First-principles data

SrMnF4 [I4/mcm]
functional: CHGNet 0.3.0 (machine-learned potential)
remark: doubtful: the cell is unstable against strain in DFT
single-crystal elastic constant C44: 4.92 GPa
ν (Hill average): 0.399

LaLuO3 [P3m1]
functional: GGA-PBEsol
single-crystal elastic constant C44: 73.47 GPa
ν (Hill average): 0.397
longitudinal sound velocity vl (polycrystalline): 4.565 km/s
aggregate shear-wave velocity VS: 1.885 km/s
Debye temperature from elastic constants: 262.8 K

tetragonal Ag₃Au₅ [I4/mmm]
functional: SevenNet-l3i5 (machine-learned potential)
single-crystal elastic constant C44: 18.89 GPa

tetragonal Ru₂CoPd [P4/mmm]
functional: PET-OMat-S (machine-learned potential)
single-crystal elastic constant C44: 151.3 GPa
ν (Hill average): 0.292
longitudinal sound velocity vl (polycrystalline): 5.723 km/s
aggregate shear-wave velocity VS: 3.104 km/s
Debye temperature from elastic constants: 434.6 K

rhombohedral CoNi₃ [R3̄m]
functional: MEAM (force field)
single-crystal elastic constant C44: 81.26 GPa
ν (Hill average): 0.302
longitudinal sound velocity vl (polycrystalline): 6.067 km/s
aggregate shear-wave velocity VS: 3.231 km/s
Debye temperature from elastic constants: 483.9 K

trigonal InBNP [P3m1]
functional: PBE+D4
single-crystal elastic constant C44: 47.73 GPa
ν (Hill average): 0.259
longitudinal sound velocity vl (polycrystalline): 6.739 km/s
aggregate shear-wave velocity VS: 3.842 km/s
Debye temperature from elastic constants: 529.6 K

zinc-blende tin carbide [F4̄3m]
functional: GGA-PBEsol
single-crystal elastic constant C44: 118.3 GPa
ν (Hill average): 0.232
HV (empirical estimate): 13.26 GPa
longitudinal sound velocity vl (polycrystalline): 6.077 km/s
aggregate shear-wave velocity VS: 3.592 km/s
Debye temperature from elastic constants: 470.6 K

trigonal Cd₃SSeTe [P3m1]
functional: Stillinger-Weber (force field)
single-crystal elastic constant C44: 26.46 GPa
ν (Hill average): 0.268
longitudinal sound velocity vl (polycrystalline): 3.947 km/s
aggregate shear-wave velocity VS: 2.222 km/s
Debye temperature from elastic constants: 240.6 K

CoCuAl [P3m1]
functional: EAM (force field)
remark: doubtful: it relaxed to a cell whose proportions differ from the given one's by over 8%
single-crystal elastic constant C44: 25.55 GPa
ν (Hill average): 0.338
longitudinal sound velocity vl (polycrystalline): 4.413 km/s
aggregate shear-wave velocity VS: 2.186 km/s
Debye temperature from elastic constants: 309.8 K

hexagonal LaMg₃Si₂ [P6/mmm]
functional: PET-OMAD-S (machine-learned potential)
single-crystal elastic constant C44: 34.89 GPa

rhombohedral Al₄NPAs₂ [R3m]
functional: PET-OMat-S (machine-learned potential)
single-crystal elastic constant C44: 35.82 GPa
ν (Hill average): 0.327
HV (empirical estimate): 4.786 GPa
longitudinal sound velocity vl (polycrystalline): 6.159 km/s
aggregate shear-wave velocity VS: 3.126 km/s
Debye temperature from elastic constants: 388.4 K

rhombohedral TaNb₃C₃ [R3m]
functional: MACE-MPA-0 (machine-learned potential)
single-crystal elastic constant C44: 30.68 GPa

rhombohedral Y₂Sc₅N₇ [R3̄m]
functional: PET-MAD-S 1.6 (machine-learned potential)
single-crystal elastic constant C44: 149.3 GPa

TaC [P-62m]
functional: PET-OMat-S (machine-learned potential)
single-crystal elastic constant C44: 130.7 GPa

cubic AuGa₂ [Fm3̄m]
functional: GGA-PBEsol
single-crystal elastic constant C44: 26.37 GPa
ν (Hill average): 0.399
longitudinal sound velocity vl (polycrystalline): 3.360 km/s
aggregate shear-wave velocity VS: 1.380 km/s
Debye temperature from elastic constants: 175.0 K
experiment: Debye temperature = 192 K (calorimetric, specific heat at 1.4-4.2 K)

rhombohedral K₆NbPSe₈ [R3]
functional: PET-MAD-S 1.6 (machine-learned potential)
single-crystal elastic constant C44: 7.91 GPa
ν (Hill average): 0.369
longitudinal sound velocity vl (polycrystalline): 2.703 km/s
aggregate shear-wave velocity VS: 1.232 km/s
Debye temperature from elastic constants: 130.3 K

wurtzite InN [P63mc]
functional: DFT-LDA
remark: doubtful
single-crystal elastic constant C44: 48.68 GPa
ν (Hill average): 0.329
HV (empirical estimate): 8.398 GPa
longitudinal sound velocity vl (polycrystalline): 5.586 km/s
aggregate shear-wave velocity VS: 2.818 km/s
Debye temperature from elastic constants: 379.1 K
experiment: nanoindentation hardness = 8.8 GPa (295 K, nanoindentation on the basal faces), Debye temperature = 660 K (calorimetric, fit over narrow temperature range, heat capacity Debye fit); InN (P63mc): C44 = 55 GPa (film, grazing-incidence inelastic x-ray scattering)

alpha-magnesium chloride
functional: PET-MAD-S 1.6+D3(BJ) (machine-learned potential)
single-crystal elastic constant C44: 6.13 GPa
ν (Hill average): 0.241

Cd4Be2S3Se3 [P3m1]
functional: MACE-MPA-0 (machine-learned potential)
single-crystal elastic constant C44: 16.46 GPa
ν (Hill average): 0.358
longitudinal sound velocity vl (polycrystalline): 4.096 km/s
aggregate shear-wave velocity VS: 1.927 km/s
Debye temperature from elastic constants: 224.4 K

Mg5S3Se2 [R3m]
functional: PET-MAD-S 1.6 (machine-learned potential)
single-crystal elastic constant C44: 16.11 GPa

rhombohedral graphite (C) [R-3m], started as C2/m
functional: rVV10
single-crystal elastic constant C44: 4.04 GPa
E − E(R3̄m, form 1): 0.010 meV/atom
ν (Hill average): 0.209
experiment: C (diamond, Fd-3m): Poisson's ratio = 0.069

rhombohedral Sc₂In₂AlN₅ [R3m]
functional: PET-OMat-S+D3(BJ) (machine-learned potential)
single-crystal elastic constant C44: 112.3 GPa
ν (Hill average): 0.241
longitudinal sound velocity vl (polycrystalline): 7.632 km/s
aggregate shear-wave velocity VS: 4.459 km/s
Debye temperature from elastic constants: 657.6 K

rhombohedral Ga₂InAl₂N₅ [R3m]
functional: MACE-MPA-0+D3(BJ) (machine-learned potential)
single-crystal elastic constant C44: 120.4 GPa
ν (Hill average): 0.252
longitudinal sound velocity vl (polycrystalline): 7.853 km/s
aggregate shear-wave velocity VS: 4.521 km/s
Debye temperature from elastic constants: 703.4 K

Mg4TiSiO8 [P3m1]
functional: rigid-ion Morse (force field)
single-crystal elastic constant C44: 52.51 GPa
ν (Hill average): 0.325
longitudinal sound velocity vl (polycrystalline): 7.112 km/s
aggregate shear-wave velocity VS: 3.618 km/s
Debye temperature from elastic constants: 537.8 K